First-principles data

RhCo3 (space group Pm-3m) by revPBE (remark: doubtful: it includes the strain energy of another functional's geometry) -> formation energy 0.0 eV per atom
tetragonal dimanganese antimonide (space group P4/nmm), -2.4% biaxial strain in the (001) plane, other dimensions held by GGA-PBE -> density of states within about 0.4 eV of the Fermi level 0.838 states/eV per atom, largest spin moment on one atom 3.105 μB, mean in-plane stress, positive in tension -5.450 GPa [experiment: unstrained Mn2Sb (P4/nmm): ordered moment 2.13 μB (single crystal, for Mn, single-crystal neutron diffraction extrapolated to 0 K)]
LiVF<sub>3</sub> (space group R-3), -3% biaxial strain in the (0001) plane by WC -> net magnetic moment 0.0 μB per atom
tungsten difluoride dioxide (space group Pmc2<sub>1</sub>), +2% biaxial strain in the (100) plane by rev-vdW-DF2 (remark: doubtful) -> hole mass (harmonic mean over directions) 1.905 m_e
sodium hexafluoroindate (space group Fm-3m), at 20 GPa by GGA-PBEsol -> lattice constant a 7.813 Å, density 4.148 g/cm³, mean distance to the nearest neighbour 2.109 Å, shortest distance from In to its first shell of neighbours 1.964 Å, longest distance from In to its first shell of neighbours 1.964 Å, change in volume -21.25 %
ordered Sn<sub>0.25</sub>Ge<sub>0.25</sub>Si<sub>0.5</sub>O<sub>2</sub> (space group Imm2) by GGA-PBEsol -> hole mass (harmonic mean over directions) 1.318 m_e
ε-FeSi (space group P213) by MACE-MPA-0 (machine-learned potential) -> lowest optical phonon at the zone centre (negative if imaginary) 181.1 cm⁻¹
SnC (space group P63mc) by WC -> volume 16 Å³ per atom
Mg<sub>2</sub>Zn<sub>4</sub>SSe<sub>5</sub> (space group P3m1), +1.6% biaxial strain in the (0001) plane by PW91 -> energy relative to the unstrained cell 3.636 meV/atom, mean in-plane stress, positive in tension 1.581 GPa
LaYNb2O8 (space group C2) by r²SCAN -> hole mass (harmonic mean over directions) 1.867 m_e
ordered Ba<sub>0.5</sub>Sr<sub>0.5</sub>Sn<sub>0.75</sub>Si<sub>1.25</sub> (space group Cm), -3% biaxial strain in the (001) plane by PBE+SOC -> density of states within about 0.4 eV of the Fermi level 0.231 states/eV per atom
ordered CdS<sub>0.5</sub>Se<sub>0.5</sub>, nanosheet by LAK -> mean electron effective mass 0.38 electron masses